First-principles data

| Compound | Space group | Functional | Bulk elastic modulus [GPa] | experiment |
|---|---|---|---|---|
| CuInSe2 | R-3m | DFT-PBEsol | 82 | CuInSe2 (I-42d): bulk modulus = 72 GPa (X-ray diffraction in a diamond anvil cell) |